Calculated properties

A neutral missing In atom (V_{In}) (site 2 of 2) in trigonal In2AlP3 (indium aluminum phosphide) (space group P3m1) (24-atom cell) was studied in PBEsol+D3(BJ), where its calculated largest energy gap near the Fermi level equals 1.085 eV and its calculated E_LUMO − E_HOMO equals 0.000 eV. Experiment gives bulk SnS2 (P-3m1) a smallest direct gap of 2.88 eV (optical measurement). Within PBE0@PBE, a 2D slab of 4H-SnS2 (space group P6_3mc) (4 layers) is found to have a calculated minimum direct band gap of 3.023 eV. the monoclinic ordered GeS0.2Te0.8(010) surface (space group Cm) (6.1 Å film) was studied in DFT (PBE) (remark: doubtful: it includes the strain energy of another functional's geometry), where its surface energy σ equals 0.30 J/m^2. Experiment gives ZnS (sphalerite, F-43m) a band gap of 3.6 eV. 9R-ZnS was studied in optB88-vdW, where its calculated minimum direct band gap equals 2.365 eV. Measurements on bulk HfO2 (phase not stated) find a band gap of 5.9 eV. the anatase HfO2(110) surface (space group I4_1/amd) (7.0 Å film) was studied in HSE06@PBE, where its calculated electronic band gap equals 5.09 eV. A neutral missing Si atom (V_{Si}) (site 1 of 2) in orthorhombic NbTi3Si4 (niobium titanium silicide) (space group Pmmm) (32-atom cell) was studied in DFT (PBE), where its density of states within about 0.4 eV of the Fermi energy equals 0.687 states/eV per atom. A neutral missing Sn atom (V_{Sn}) in rhombohedral KRbSn2O3 (potassium rubidium tin oxide) (space group R-3m) (28-atom cell) was studied in DFT (PBE) (remark: doubtful), where its net spin magnetic moment per cell equals 0.000 μB. Within DFT (PBEsol), the rhombohedral B1 Nb1 Si2(11-20) surface (space group R3m) (6.2 Å film) is found to have a density of states within about 0.2 eV of the Fermi energy of 0.283 states/eV per atom. Within revPBE+D3(BJ), the tetragonal intermetallic MgAg3(100) surface (space group I4/mmm) (8.1 Å film) is found to have a workfunction of 3.92 eV. the alpha-cristobalite-like CO2(001) surface (12.7 Å film) was studied in r2SCAN+D3(BJ), where its EA equals 3.12 eV. Within HSE06 hybrid DFT, the (010) surface plane of monoclinic Al5InP6 (aluminum indium phosphide) (space group Cm) (11.7 Å film) is found to have an EA of 4.23 eV. Within DFT-LDA, monoclinic CdMnCl4 (cadmium manganese chloride) (space group C2/m) (remark: doubtful) is found to have a m_e* of 1.86 m_e.